Computed values

At the HSE06+D3 level, monoclinic Y2ZrGeSe6 (P2/c, monoclinic) shows a theoretical smallest direct gap of 1.07 eV and a D_calc of 5.20 g/cm3.
At the r2SCANh level, MnVO3-I shows a theoretical smallest direct gap of 1.94 eV, a D_calc of 4.89 g/cm3 and an E_hull (compound itself excluded from the hull) of 9 meV per atom.
According to HSE, monoclinic Lu2RuO6 (C2/c, monoclinic) has a theoretical smallest direct gap of 2.22 eV and a D_calc of 8.27 g/cm3.
According to r2SCAN+U, triclinic LiFeP2O7 (P-1, triclinic) has a theoretical smallest direct gap of 2.84 eV. Measurements on LiFeP2O7 (P21) find an optical gap of 2.58 eV (single crystal, absorption edge in optical transmission).
According to r2SCAN+rVV10, Al2S3 (R3m) (no spin) has a theoretical smallest direct gap of 3.11 eV. Experimentally, Al2S3 (α, P61) has a band gap of 4.1 eV (300 K).
At the HSE level, monoclinic YMnGeO5 (C2/c, monoclinic) shows a theoretical smallest direct gap of 3.67 eV.
At the r²SCAN level, triclinic LaTiVO6 (P-1, triclinic) shows a theoretical smallest direct gap of 3.53 eV.
At the r2SCAN+U level, monoclinic GaAlTiO5 (P2/c, monoclinic) (spin-paired calculation) shows a theoretical smallest direct gap of 3.43 eV.
At the HSE level, Fr6Te2S (I4/mmm) shows a theoretical smallest direct gap of 2.26 eV.
At the HSE level, trigonal Cs3SiH3I2 (P3m1, trigonal) shows a theoretical smallest direct gap of 3.85 eV.
According to r²SCAN, Ba2Cu2Se3 (Imm2) has a theoretical smallest direct gap of 1.19 eV.
At the r²SCAN level, triclinic BaHgGe2O6 (P-1, triclinic) shows a theoretical smallest direct gap of 2.12 eV.
At the HSE level, chalcopyrite CdSiP2 shows a theoretical smallest direct gap of 2.01 eV and a theoretical E_gap with SO coupling of 2.00 eV. When it is measured, the smallest direct gap is 2.75 eV (chalcopyrite, 300 K, electroreflectance) and the band gap is 2.2 eV.
According to HSE, trigonal BaMg2P2 (P-3m1, trigonal) has a theoretical smallest direct gap of 2.50 eV.
At the HSE level, orthorhombic BeSiN2 shows a theoretical smallest direct gap of 6.66 eV, a D_calc of 3.26 g/cm3 and an E_hull (compound itself excluded from the hull) of -140 meV per atom. Experiment gives it a density of 3.24 g/cm³ (298 K, X-ray).
At the r²SCAN level, YN (P63/mmc) shows a theoretical smallest direct gap of 1.37 eV. Experiment gives YN (Fm-3m) a smallest direct gap of 1.45 eV (powder, optical absorption edge).
At the HSE06+D3 level, tetragonal NdPd3H4 (P-421m, tetragonal) (remark: 4f levels left out) shows a theoretical smallest direct gap of 0.34 eV.
At the HSE level, orthorhombic BaSiN2 (Cmce, orthorhombic) shows a theoretical smallest direct gap of 4.28 eV. In the lab, it shows a band gap of 4.1 eV (powder, diffuse reflectance).
According to HSE06+D3, triclinic Mn2VS4 (P-1, triclinic) has a theoretical smallest direct gap of 1.13 eV and a D_calc of 3.90 g/cm3.
At the HSE level, K3DyF6 (P21/c) (remark: 4f levels left out) shows a theoretical smallest direct gap of 8.80 eV and a theoretical E_gap with SO coupling of 8.70 eV.
According to r²SCAN, tetragonal SrTiF6 (I4/m, tetragonal) has a theoretical smallest direct gap of 5.49 eV.
At the r²SCAN level, Sr2ZnI6 (Pc) shows a theoretical smallest direct gap of 3.23 eV.
At the r2SCAN+rVV10 level, triclinic In4Sn3O12 (P-1, triclinic) (spin-paired calculation) shows a theoretical smallest direct gap of 1.88 eV. As measured, In4Sn3O12 (R-3) has an optical gap of 3.5 eV (rough estimate from transmission spectrum, degenerate n-type sputtered film, optical transmission).
According to HSE, orthorhombic Mn2MoF7 (C2221, orthorhombic) has a theoretical smallest direct gap of 3.85 eV, a theoretical E_gap with SO coupling of 3.82 eV, a D_calc of 4.15 g/cm3 and an E_hull (compound itself excluded from the hull) of 27 meV per atom.
At the HSE level, tetragonal SrLa2Al2TiO9 (I4/mmm, tetragonal) shows a theoretical smallest direct gap of 4.53 eV, a D_calc of 6.08 g/cm3 and an E_hull (compound itself excluded from the hull) of 11 meV per atom.
According to r²SCAN, triclinic Ca3WInAs5 (P-1, triclinic) has a theoretical smallest direct gap of 0.17 eV.
At the HSE level, cubic Ba2AgNbO6 (Fm-3m, cubic) shows a theoretical smallest direct gap of 1.77 eV, a D_calc of 6.77 g/cm3 and an E_hull (compound itself excluded from the hull) of 113 meV per atom.
According to HSE, tetragonal Cs2Te (I-42d, tetragonal) has a theoretical smallest direct gap of 2.19 eV and a theoretical E_gap with SO coupling of 1.98 eV. As measured, Cs2Te (Pnma) has a band gap of 3.3 eV.
At the HSE level, orthorhombic ZnFe2S4 (Pmn21, orthorhombic) shows a theoretical smallest direct gap of 2.36 eV.
At the HSE level, monoclinic Ca2AlOsO6 (P21/c, monoclinic) shows a theoretical smallest direct gap of 2.42 eV.
According to HSE, β-GaAlO3 has a theoretical smallest direct gap of 5.20 eV. In experiments on GaAlO3 (alloy, R-3c), the band gap is 6.45 eV (film, XPS energy-loss onset).
At the HSE level, Tl9BiTe6 (I4/m) shows a theoretical smallest direct gap of 0.89 eV.